* Ba2TiTeO6 [P4mm, tetragonal]: HSE theoretical band gap 3.29 eV
* RbMnSe2 [I-4m2, tetragonal]: HSE theoretical band gap 0.00 eV
* Cs2ClF2 [I4/mcm]: r²SCAN theoretical band gap 3.37 eV
* Tl2HgSe4 [Cmc21, orthorhombic]: HSE theoretical band gap 0.72 eV
* K6LaSb3 [Cmc21, orthorhombic]: HSE theoretical band gap 1.13 eV
* V3ReOs2Be2 [C2, monoclinic]: GGA-PBE theoretical band gap 0.00 eV
* AlZr4RuI4 [P-3m1, trigonal]: rev-vdW-DF2 theoretical band gap 0.00 eV
* La3V2N6 [I4/mmm, tetragonal]: GGA-PBE theoretical band gap 0.00 eV
* MgH2 [P63/mmc]: r²SCAN theoretical band gap 0.31 eV
* As4S [Cmcm, orthorhombic]: HSE theoretical band gap 1.03 eV
* H2SiO2 [P41212]: evGW0 theoretical band gap 11.49 eV
* SrSnS3 [Pnma, orthorhombic]: GW (G0W0 from r2SCAN) theoretical band gap 1.82 eV
* BaMgI4 [P21/c]: HSEsol theoretical band gap 4.53 eV
* demicheleite-(Cl) (BiSCl): DD-r2SCANH with spin-orbit coupling theoretical band gap 2.25 eV; vs experiment: band gap = 1.89 eV (experimental value quoted from Springer Materials)
* Y4ScNi2Bi [I4/mcm, tetragonal]: r²SCAN theoretical band gap 0.00 eV
* RaCu4SnSe4 [Amm2]: HSE theoretical band gap 1.25 eV